Computed values

## ordered Cd0.5Hg0.5S (P3m1), +1% uniaxial strain along [11-20]
LDA results
calculated band gap: 0.18 eV

## 4H-SnS2 (P63mc), -1.6% biaxial strain in the (0001) plane
GW (G₀W₀@PBE) results
calculated band gap: 2.01 eV
expt.: unstrained SnS2 (4-layer polytype, P63mc): band gap = 2.22 eV (optical absorption)

## InCuI4 (P-3m1), -1.2% biaxial strain in the (0001) plane
PBE+D3(BJ) results
calculated band gap: 0.00 eV

## Ge4SSe2Te (Pm), +4.5% uniaxial strain along [010]
GW (G₀W₀@PBE) results
calculated band gap: 0.73 eV

## HgLi3 (Fm-3m)
MS2 results
calculated band gap: 0.00 eV

## SiIn (F-43m)
GGA-PBE results
calculated band gap: 0.00 eV

## In2NAs (Pmn21), +2.4% biaxial strain in the (001) plane
PBE0 results
remark: doubtful: the step to a band edge, which was taken from another method's bands, may not hold here
calculated band gap: 0.00 eV

## NbTaLi2O6 (P4/m)
HSE06@PBE results
calculated band gap: 3.85 eV

## Ga4In3As3Sb4 (R3m)
PBE0 results
calculated band gap: 0.00 eV

## FeLiPO4 (I-4), spins ferromagnetic
HSEsol results
calculated band gap: 3.55 eV

## LaI2, 2D sheet, +3.2% biaxial strain in its plane
r²SCAN results
calculated band gap: 0.00 eV

## MoW2Si6 (C222), +0.5% biaxial strain in the (100) plane
GGA-PBE results
calculated band gap: 0.00 eV

## MnSc2S4Cl2 (I4/mmm)
LAK results
calculated band gap: 0.00 eV

## ordered Mg0.5Hg0.5O (Cm)
GGA-PBE results
calculated band gap: 0.00 eV

## TiO2 (P6222)
GLLB-SC results
calculated band gap: 5.86 eV
expt.: TiO2 (phase not stated): band gap = 3.2 eV (bulk)

## NbKSe3 (R3m)
WC results
remark: doubtful: the gap is so narrow that the bands may be crossed or inverted
calculated band gap: 0.13 eV